Crystal & Space group & Case & Method & Remark & Result & experiment \\
\hline
ZrWN2 & P-6m2, No. 187 & B on the N site (next to 3 W and 2 Zr), 1/16 substitution & RPBE & doubtful: it includes the strain energy of another functional's geometry & substitutional energy 0.37 eV & - \\
BaIr2P2 & I4/mmm & Ca substituting for Ba, 1 in 5 & r²SCAN+rVV10 & - & density of states within about 0.4 eV of the Fermi energy 0.408 states/eV per atom & - \\
γ-copper(I) chloride & - & - & PBEsol & doubtful: differences from other cells or methods may come from unequal k-meshes, smearings or other settings & static dielectric constant κ 8.5 & static permittivity 10 \\
ordered Hf0.5Ti0.5O2 & I-4m2, No. 119 & - & PBEsol & - & cell volume per atom 12.7 Å^3/atom & - \\
ordered Ge0.5Si0.5O2 & Cmmm, No. 65 & (010) surface, 15.3 Å thick & MS2 & doubtful: it includes the strain energy of another functional's geometry & surface formation energy 1.21 J/m^2 & - \\
ordered Ga0.75Al0.25As & Amm2, No. 38 & Bi on the As site (next to 4 Ga), 1/16 substitution & HSE06@PBE & - & calculated widest gap in the density of states around EF 0.891 eV; calculated HOMO-LUMO energy gap ΔEHL 0.891 eV & Ga0.75Al0.25As (alloy, F-43m): band gap 1.81 eV (film, 300 K, direct, reflectivity) \\
GeCr2SiTe6 & R3, No. 146 & - & r2SCAN & - & CBM effective mass 0.76 m_e & - \\
gamma-molybdenum monocarbide & - & - & r2SCAN & - & density of states within about 0.4 eV of the Fermi energy 0.207 states/eV per atom & - \\
MgCdIn3AlO8 & R3m, No. 160 & - & MACE-MPA-0 (machine-learned potential) & - & bulk modulus K 132 GPa & - \\
ordered Mg0.5Zn0.5O & R3m, No. 160 & - & PBEsol & doubtful: it includes the strain energy of another functional's geometry & ΔEf -2.11 eV atom⁻¹ & - \\
CsCl-type ScRu & - & (110) surface, 4.5 Å thick & PBEsol & - & density of states within about 0.2 eV of the Fermi energy 1.693 states/eV per atom & - \\
Bi3GaBr3 & Pm-3m, No. 221 & - & PBEsol & - & density of states within about 0.4 eV of the Fermi energy 0.492 states/eV per atom & - \\
SnCSi10 & Cm, No. 8 & - & PET-MAD-S 1.6 (machine-learned potential) & - & ΔEf 0.21 eV atom⁻¹ & - \\
Hf6O & P-31c, No. 163 & neutral vacancy on the O sublattice, Hf-rich case, periodic cell with 42 atoms & PBEsol & - & defect formation enthalpy ΔHf 0.12 eV & - \\
Ga6P3Sb2As & C2, No. 5 & (100) surface, 6.1 Å thick & PBE & - & surface formation energy 0.53 J/m^2 & - \\
NaOH (sodium hydroxide) & - & P on the O site in a sheet, x_P = 25% & LDA & - & total magnetic moment per cell 1 μB; largest single-site spin moment (m_max) 0.959 μB & - \\
ordered GeS0.5Se0.5 & - & free-standing 2D crystal & PBE & - & lattice constant a 3.848 Å; b-axis lattice constant 4.310 Å; height difference Δz between the highest and lowest atoms 2.495 Å & - \\
ordered Hf0.5Zr0.5O2 & I41/a, No. 88 & - & PW91 & doubtful: it includes the strain energy of another functional's geometry & ΔEf -3.55 eV atom⁻¹ & - \\
GaAlAsSb & R3m, No. 160 & (11-20) surface, 10.6 Å thick & r2SCAN & - & ionization potential 5.07 eV & - \\
Ti4AlSi3 & I4/mmm, No. 139 & As on the Si site (next to 4 Si and 8 Ti), x_As = 8.33% & r2SCAN & - & density of states within about 0.4 eV of the Fermi energy 0.579 states/eV per atom & - \\
ScAg2 & I4/mmm & - & PBE & - & density of states within about 0.2 eV of the Fermi energy 0.425 states/eV per atom; mean Fermi speed 4.954 10⁵ m/s & - \\
KAuCl4 & I4/mcm & (100) surface, 10.6 Å film & LDA & - & CBM depth below vacuum 5.70 eV & - \\
B19 TiPt & Pmma & - & MACE-MPA-0 (machine-learned potential) & - & cell volume per atom 15.6 Å^3/atom & TiPt (Pm-3m): volume 16.26 Å³/atom (diffraction) \\
Zn5SeTe4 & R3m & - & r2SCAN & - & cell volume per atom 27.4 Å^3/atom & - \\